Computed values

## ScY2AlO6 (space group No. 146)
PBEsol results
stiffness matrix element C33: 202.7 GPa
stiffness matrix element C44: 76.93 GPa
isotropic Poisson ratio (VRH): 0.308
longitudinal sound speed in the polycrystalline material: 7.477 km/s
speed of sound (shear waves, polycrystal): 3.939 km/s
Debye temperature Θ_D from the average sound velocity: 572.8 K

## AgCuBr2 (space group R-3m)
GFN1-xTB (tight binding) results
stiffness matrix element C33: 82.34 GPa
stiffness matrix element C44: 18.45 GPa

## LiMgBi (space group No. 129)
r2SCAN results
stiffness matrix element C33: 65.09 GPa
stiffness matrix element C44: 29.82 GPa

## ordered AlP0.5As0.5 (space group No. 115)
PBE results
stiffness matrix element C33: 113.6 GPa
stiffness matrix element C44: 55.50 GPa
isotropic Poisson ratio (VRH): 0.257
Vickers hardness (empirical model): 6.548 GPa
longitudinal sound speed in the polycrystalline material: 6.656 km/s
speed of sound (shear waves, polycrystal): 3.805 km/s

## InAlSb2 (space group R3m)
PBE+D3 results
stiffness matrix element C33: 89.05 GPa
stiffness matrix element C44: 21.59 GPa
isotropic Poisson ratio (VRH): 0.272
Vickers hardness (empirical model): 3.705 GPa
longitudinal sound speed in the polycrystalline material: 4.003 km/s
speed of sound (shear waves, polycrystal): 2.241 km/s

## ordered Ga0.5Al0.5P (space group No. 156)
PBE results
stiffness matrix element C33: 171.4 GPa
stiffness matrix element C44: 40.00 GPa
isotropic Poisson ratio (VRH): 0.247
Vickers hardness (empirical model): 7.297 GPa
longitudinal sound speed in the polycrystalline material: 6.766 km/s
speed of sound (shear waves, polycrystal): 3.920 km/s

## ordered Si0.5Ge0.5 (space group No. 119)
GFN1-xTB (tight binding) results
stiffness matrix element C33: 116.0 GPa
stiffness matrix element C44: 47.79 GPa
isotropic Poisson ratio (VRH): 0.285
Vickers hardness (empirical model): 5.970 GPa
longitudinal sound speed in the polycrystalline material: 6.023 km/s
speed of sound (shear waves, polycrystal): 3.301 km/s

## ordered CuGa0.5Al0.5O2 (space group No. 164)
PBEsol results
stiffness matrix element C33: 538.9 GPa
stiffness matrix element C44: 33.44 GPa
isotropic Poisson ratio (VRH): 0.321
longitudinal sound speed in the polycrystalline material: 6.843 km/s
speed of sound (shear waves, polycrystal): 3.512 km/s
Debye temperature Θ_D from the average sound velocity: 535.9 K

## Zr2CSn MAX phase (space group P63/mmc)
r2SCAN results
stiffness matrix element C33: 254.8 GPa
stiffness matrix element C44: 96.10 GPa
isotropic Poisson ratio (VRH): 0.233
longitudinal sound speed in the polycrystalline material: 5.970 km/s
speed of sound (shear waves, polycrystal): 3.523 km/s
Debye temperature Θ_D from the average sound velocity: 442.8 K

## AuI (space group P42/ncm)
LDA results
stiffness matrix element C33: 35.40 GPa
stiffness matrix element C44: 8.50 GPa
isotropic Poisson ratio (VRH): 0.320

## α-NaFeO2-type SrHfN2
rev-vdW-DF2 results
stiffness matrix element C33: 353.6 GPa
stiffness matrix element C44: 108.8 GPa
isotropic Poisson ratio (VRH): 0.199
longitudinal sound speed in the polycrystalline material: 6.110 km/s
speed of sound (shear waves, polycrystal): 3.745 km/s
Debye temperature Θ_D from the average sound velocity: 507.3 K

## hexagonal zinc monoselenide
LDA results
stiffness matrix element C33: 128.5 GPa
stiffness matrix element C44: 23.70 GPa

## w-boron nitride
PBE results
stiffness matrix element C33: 1028 GPa
stiffness matrix element C44: 330.6 GPa
isotropic Poisson ratio (VRH): 0.119
Vickers hardness (empirical model): 57.90 GPa
longitudinal sound speed in the polycrystalline material: 16.09 km/s
speed of sound (shear waves, polycrystal): 10.58 km/s
measured: Knoop hardness 34 GPa (wurtzite (w-BN)), longitudinal speed of sound 16000 m/s, or 16 km/s (wurtzite, orientational average, inelastic X-ray scattering), transverse speed of sound 11450 m/s (wurtzite, orientational average, inelastic X-ray scattering); BN (cubic, F-43m): Poisson's ratio 0.12

## AuCd (space group No. 187)
r2SCAN results
stiffness matrix element C33: 176.2 GPa
stiffness matrix element C44: 42.23 GPa
isotropic Poisson ratio (VRH): 0.401
longitudinal sound speed in the polycrystalline material: 2.848 km/s
speed of sound (shear waves, polycrystal): 1.160 km/s
Debye temperature Θ_D from the average sound velocity: 146.1 K

## ordered GaTe0.5Se0.5 (space group No. 187)
PBE+D3(BJ) results
stiffness matrix element C33: 37.76 GPa
stiffness matrix element C44: 9.69 GPa

## bct carbon (space group No. 139)
PBEsol results
stiffness matrix element C33: 1219 GPa
stiffness matrix element C44: 453.4 GPa
isotropic Poisson ratio (VRH): 0.121
Vickers hardness (empirical model): 63.95 GPa
longitudinal sound speed in the polycrystalline material: 17.08 km/s
speed of sound (shear waves, polycrystal): 11.22 km/s
measured: C (cubic, Fd-3m): transverse speed of sound 12.31 km/s (298 K, quasi-isotropic); C (diamond, Fd-3m): Poisson's ratio 0.07 (indenter), microindentation hardness 100 GPa, longitudinal speed of sound 18299 m/s

## 2H-tungsten(IV) telluride
LDA results
stiffness matrix element C33: 53.81 GPa
stiffness matrix element C44: 27.68 GPa
isotropic Poisson ratio (VRH): 0.164

## CaPdBr6 (space group No. 148)
RPBE results
stiffness matrix element C33: 38.39 GPa
stiffness matrix element C44: 10.51 GPa
isotropic Poisson ratio (VRH): 0.329
longitudinal sound speed in the polycrystalline material: 2.738 km/s
speed of sound (shear waves, polycrystal): 1.384 km/s
Debye temperature Θ_D from the average sound velocity: 147.0 K

## wurtzite magnesium telluride
PBEsol results
stiffness matrix element C33: 56.20 GPa
stiffness matrix element C44: 9.84 GPa
isotropic Poisson ratio (VRH): 0.362
longitudinal sound speed in the polycrystalline material: 3.688 km/s
speed of sound (shear waves, polycrystal): 1.717 km/s
Debye temperature Θ_D from the average sound velocity: 178.8 K

## WReS2Se2 (space group No. 187)
optB88-vdW results
stiffness matrix element C33: 50.36 GPa
stiffness matrix element C44: 11.96 GPa
isotropic Poisson ratio (VRH): 0.243

## GeSi3 (space group P3m1)
PBE results
stiffness matrix element C33: 192.7 GPa
stiffness matrix element C44: 46.91 GPa

## S (space group P3121)
vdW-DF-cx results
stiffness matrix element C33: 121.2 GPa
stiffness matrix element C44: 14.03 GPa
isotropic Poisson ratio (VRH): 0.257
longitudinal sound speed in the polycrystalline material: 3.555 km/s
speed of sound (shear waves, polycrystal): 2.033 km/s
Debye temperature Θ_D from the average sound velocity: 235.2 K
measured: S (Fddd): Debye temperature 187.5 K (single crystal, from elastic constants, ultrasonic wave velocities); S (amorphous, glassy): Poisson's ratio 0.379 (273 K)

## lanthanum lutetium oxide (space group No. 156)
PBEsol results
stiffness matrix element C33: 158.7 GPa
stiffness matrix element C44: 73.48 GPa

## In2AlN3 (space group No. 119)
r2SCAN results
stiffness matrix element C33: 215.6 GPa
stiffness matrix element C44: 101.6 GPa
isotropic Poisson ratio (VRH): 0.303
Vickers hardness (empirical model): 11.03 GPa
longitudinal sound speed in the polycrystalline material: 6.545 km/s
speed of sound (shear waves, polycrystal): 3.478 km/s